Computed values

Q: What does PBEsol give for tetragonal Nb₄N₃?
A: The atomic volume is 11.7 Å3/atom.

Q: What does PET-OMAD-S (machine-learned potential) give for a sheet of AuInS2 (on the lattice of AuInSe2) (remark: without LO-TO splitting)?
A: The highest-frequency Γ mode without LO–TO splitting is 302 cm^-1.

Q: What does PET-OMAD-S (machine-learned potential) give for SnZnTi₄N₂ (#187)?
A: The stiffness matrix element C44 is 81.71 GPa.

Task: estimate the r2SCAN result for Zr₃TiO₈ (#47).
Answer: mass per unit volume 5.896 g/cm3, average nearest-neighbor distance ⟨dNN⟩ 2.140 Å, a 3.565 Å, lattice parameter b 5.021 Å, lattice constant c 7.073 Å and mean bond length between the Ti site and its 8 nearest neighbours 2.124 Å

Q: What does PBEsol+U give for titanite-type MnSi₂O₅ (spins ferromagnetic)?
A: The net magnetization is 0.62 Bohr magnetons per atom.

Q: What does rSCAN give for Zn3CSe (Pmmm)?
A: The DOS within ~0.2 eV of EF is 0.121 states/eV per atom.

Q: What does RPBE give for WMoSi4 (P2) (+4.5% uniaxial strain along [100])?
A: The computed band gap Eg is 0.00 eV.

Task: estimate the PBEsol result for Hg₃CdMgTe₅ (#44).
Answer: lowest zone-center optical phonon frequency (negative if imaginary) 20.24 cm^-1

Q: What does r2SCAN give for AlBN₂ (#51)?
A: The computed minimum direct energy gap is 3.137 eV.

Q: What does PBE give for Zn3P2O8 (C2/c) (+2.4% uniaxial strain along [010], other dimensions held) (remark: doubtful)?
A: The hole conductivity effective mass (directional harmonic mean) is 3.467 m0.

Q: What does PET-OMat-S (machine-learned potential) give for rock-salt MnTe (Fm-3m) (remark: not the ground state; without LO-TO splitting)?
A: The highest-frequency Γ mode without LO–TO splitting is 134 cm^-1.
When MnTe (F-43m) is measured, the highest zone-centre phonon is 190 cm⁻¹ (film, 17 K, Raman scattering).

Task: estimate the MS2 result for CuZr₃ (#221).
Answer: DOS within ~0.2 eV of EF 1.264 states/eV per atom and average band velocity magnitude at EF 2.754 10⁵ m/s